First-principles data

MgCaSrPAs in No. 36 ((100) biaxial strain, ε = +1.2%) was studied in PET-OMAD-S+D3(BJ) (machine-learned potential), where its mean atomic volume equals 24.3 Å^3/atom.
SbNiF6 in No. 148 (P = 6 GPa) was studied in r²SCAN (remark: doubtful: two programs disagree under PBEsol), where its c lattice constant equals 14.04 angstrom.
Within vdW-DF-C09, Bi2CaLi2Na2 in No. 166 is found to have a C33 of 43.86 GPa, a C44 of 17.26 GPa, a ν (Hill average) of 0.204, a longitudinal acoustic velocity (polycrystalline average) of 3.309 km/s, a transverse sound velocity vt of the polycrystalline aggregate of 2.019 km/s and an elastic-constant Debye temperature TD of 223.5 K.
In the lab, unstrained TlKO (C2/m) shows a volume of 23.41 Å³/atom (diffraction). TlKO in No. 12 (-0.8% strain applied along the [100] axis) was studied in PBEsol, where its mean atomic volume equals 22.9 Å^3/atom.
Within rVV10, SiCl2F3I in No. 64 (P = 0.5 GPa) is found to have a mean atomic volume of 21.7 Å^3/atom.
Within MACE-MPA-0+D3(BJ) (machine-learned potential), Zn5Hg2Te7 in No. 119 is found to have a C44 of 25.55 GPa, a ν (Hill average) of 0.341, a longitudinal acoustic velocity (polycrystalline average) of 3.371 km/s, a transverse sound velocity vt of the polycrystalline aggregate of 1.656 km/s and an elastic-constant Debye temperature TD of 177.4 K.
Within r²SCAN, LaMg2As2 in No. 164 (+4.5% (0001) biaxial strain, out-of-plane dimension fixed) is found to have a N(E) within ~0.2 eV of EF of 0.439 states/eV per atom, a strain energy of 41.54 meV per atom and an average in-plane stress (tensile positive) of 5.614 GPa.
MnMg2TeO6 in No. 1 (all spins aligned parallel) was studied in r²SCAN, where its net magnetization equals 0.50 μB/atom.
Within PBEsol, PbRhSc3Y3Si in No. 174 (-3.6% (0001) biaxial strain, out-of-plane dimension fixed) is found to have a strain energy of 35.79 meV per atom and an average in-plane stress (tensile positive) of -7.290 GPa.
Within PET-OMat-S (machine-learned potential), HfCr2N in Amm2 is found to have a mean atomic volume of 13.4 Å^3/atom.
Within PBEsol, Cs2NbVS4 in P-6m2 is found to have a frequency of the lowest Γ-point optical mode (negative values denote imaginary frequencies) of 46.49 cm^-1.
Within vdW-DF-C09, Li2MoO4 in Fd-3m is found to have a B0 of 73 GPa.